First-principles data

compound & symmetry & system & theory & theoretical minimum direct band gap [eV] & expt. \\
\hline
RaSrCdSb2 & Cmc21 & (110) surface, 9.4 Å film & DFT-HSE06 & 1.274 & - \\
Ga4NP2As & Cm & (010) surface, 9.3 Å film & DFT-HSE06 & 1.914 & - \\
GeSc2Te4 & I-4m2 & (100) surface, 5.8 Å film & DFT-HSE06 & 1.856 & - \\
rhombohedral GaGeSe & R$\bar{3}$m & 2D sheet, 1L nanosheet & DFT (LDA) & 0.706 & - \\
orthorhombic HfSn$_2$GeO$_8$ (010) surface & Cmmm & d$_{slab}$ = 10.0 Å & DFT-PBEsol & 1.261 & - \\
tetragonal ZnO (110) surface & I4/m & d$_{slab}$ = 17.4 Å & DFT-PBEsol & 1.277 & bulk ZnO (wurtzite, P63mc): band gap = 3.2 eV \\
orthorhombic CoPTe & Pca2$_1$ & - & evGW0@PBEsol & 1.038 & - \\
NiSiSe & Pca21 & (010) surface, 11.4 Å film & GW (G0W0 from r²SCAN) & 1.007 & - \\
tetragonal Sn$_2$SiGe$_3$ & I$\bar{4}$m2 & - & DFT-HSE06 & 0.387 & - \\
CsCdTlCl6 & P312 & - & HISS & 4.331 & - \\
Ca2CdO3 & Immm & - & HISS & 5.019 & - \\
orthorhombic RbAu$_2$PSe$_4$ (010) surface & I222 & d$_{slab}$ = 12.0 Å & PBEsol+D3(BJ) & 1.844 & - \\
CdSnO3 & Pnma & - & HSEsol & 2.512 & band gap = 3.0 eV (powder) \\
monoclinic ZnInGeAs$_3$ (010) surface & Cm & d$_{slab}$ = 6.1 Å & r²SCAN+D3(BJ)-ATM & 0.461 & - \\
triclinic MgTiO$_3$ (100) surface & P$\bar{1}$ & d$_{slab}$ = 10.0 Å & DFT-HSE06 & 5.215 & bulk MgTiO3 (R-3): band gap = 3.7 eV (298 K) \\
monoclinic Ag$_2$HgGeSSe$_3$ (010) surface & Cm & d$_{slab}$ = 16.6 Å & HISS & 1.748 & - \\